* TiNbZn₆ intermetallic (P4/mmm): r2SCAN+rVV10 volume 14.5 Å^3/atom
* lutetium aluminum nitride (Lu₆Al₂N) (Fm3̄m): r²SCAN volume 22.1 Å^3/atom
* SnGe₃CSi₇ (Cm): GFN1-xTB (tight binding) volume 21.2 Å^3/atom
* CoFe3Ni8 (Fmmm): PET-OMat-S (machine-learned potential) volume 11.0 Å^3/atom
* KScTeS (C2/m): MACE-MPA-0 (machine-learned potential) volume 28.8 Å^3/atom
* barium germanide (Ba₃Ge₄) (Immm): GGA-PBEsol volume 29.3 Å^3/atom [measured: Ba3Ge4 (Cmmm): volume = 31.12 Å³/atom (diffraction)]
* Fe₂Pd₂Ni₅ intermetallic (C2/m): EAM (force field) volume 12.1 Å^3/atom
* hafnium selenide (HfSe₂) (C2/m): rVV10 volume 26.1 Å^3/atom
* magnesium gallium selenide (MgGa₂Se₄) (P4̄2m): r²SCAN volume 25.4 Å^3/atom
* molybdenum platinum silicide (MoPt₂Si₃) (Pmc2₁): GGA-PBEsol volume 14.6 Å^3/atom [measured: volume = 14.57 Å³/atom (293 K, diffraction)]
* MgGa2SnN4 (Pmm2): HSE volume 12.6 Å^3/atom
* InAl2GaAs2Sb2 (Cm): N12 volume 26.7 Å^3/atom
* palladium gold antimonide (Pd₅AuSb) (P4/mmm): r²SCAN volume 17.1 Å^3/atom
* Ba2BiSb3 (C2/m): GGA-PBEsol volume 32.6 Å^3/atom
* Zr2Pt12CuAg (I4/mmm): r²SCAN volume 15.7 Å^3/atom
* Zr₃TiCo₄Ni₄Zn₄ (I4̄2m): GGA-PBEsol volume 13.0 Å^3/atom